First-principles data

At the vdW-DF2 level, Hf2Zr2VN5 in R-3m shows a density of states within about 0.2 eV of the Fermi energy of 0.480 states/eV per atom.

According to DFT (PBEsol), Cd5ZnS3Se3 in P3m1 has an elastic tensor component C13 of 41.01 GPa, an elastic tensor component C33 of 96.81 GPa, an elastic tensor component C44 of 15.12 GPa, a Poisson's ratio (Voigt–Reuss–Hill average) of 0.361, a longitudinal wave speed cL in a polycrystal of 3.955 km/s and a vt (polycrystal) of 1.846 km/s.

According to r2SCAN meta-GGA, Cr5FeSe3Te3 in P3m1 (-1% biaxial strain in the (0001) plane) has a calculated E_gap of 0.00 eV.

At the GW (G0W0@PBEsol) level, wurtzite ZnO in P63mc shows a calculated smallest valence-to-conduction band gap at the same k-point of 2.030 eV. Experiment gives it a band gap of 3.37 eV (wurtzite).

According to GW (G0W0@PBE), Si3C5 in P-43m (under biaxial strain of -2.25% in the (001) plane) has a calculated smallest valence-to-conduction band gap at the same k-point of 1.956 eV.

At the GFN1-xTB (tight binding) level, SbB7P8 in P-6m2 shows a V/N of 16.5 A^3/atom.

At the DFT (PBEsol) level, hexagonal WN in P-6m2 (-0.5% [1-100] uniaxial strain) shows a V/N of 10.1 A^3/atom. Experimentally, unstrained WN (P-6m2) has a volume of 10.23 Å³/atom (diffraction).

According to DFT (PBE), Ti2Cr2AlN3 in P63mc has a lattice parameter along the a axis of 2.985 Å, a unit-cell edge length c of 22.53 Å, a mass density of 5.134 g cm⁻³, an average nearest-neighbor distance of 2.133 Å, a minimum first-shell distance around Al of 2.759 Å and a d_max from Al to its first coordination shell of 2.985 Å.